Calculated properties

Crystal  Space group  Method  Result  experiment
ScSbTe3  Pnma  r2SCAN+D4  ΔH_f -0.77 eV/atom  -
ullmannite-type IrSbS  -  r²SCAN  atomic volume 18.7 Å³/atom  IrSbS (Pca21): volume = 18.23 Å³/atom (diffraction)